Computed values

[HSE] TiMo3 (space group P4/nmm): volume = 15 Å³/atom
[PET-OMat-S+D3(BJ) (machine-learned potential)] solid hydrogen peroxide (HO) (space group P4_12_12), +1.6% biaxial strain in the (110) plane: volume = 8 Å³/atom; vs measured: unstrained HO (P41212): volume 8.24 Å³/atom (diffraction)
[LDA] Ga2AlIn2Sb5 (space group R3m): volume = 30 Å³/atom
[GGA-PBEsol] TaRhCoCu (space group F-43m): volume = 13 Å³/atom
[r²SCAN] BeCd4SSe4 (space group R3m): volume = 26 Å³/atom
[HISS] WIr2Ni (space group I4/mmm): volume = 13 Å³/atom
[TM] FeBi2 (space group I4/mcm): volume = 22 Å³/atom
[GGA-PBEsol] CsBe4P3 (space group P4/mmm), +2% uniaxial strain along [100]: volume = 17 Å³/atom
[r²SCAN] CaPd2Pt2Ag (space group Imm2): volume = 18 Å³/atom
[HSE] Sc6N3SO2 (space group C2/m): volume = 12 Å³/atom
[r²SCAN] W2Mo2Al3Pt (space group Cmm2): volume = 15 Å³/atom
[rSCAN] beta-BaZn2As2 (space group I4/mmm): volume = 23 Å³/atom; vs measured: BaZn2As2 (Pnma): volume 23.19 Å³/atom (diffraction)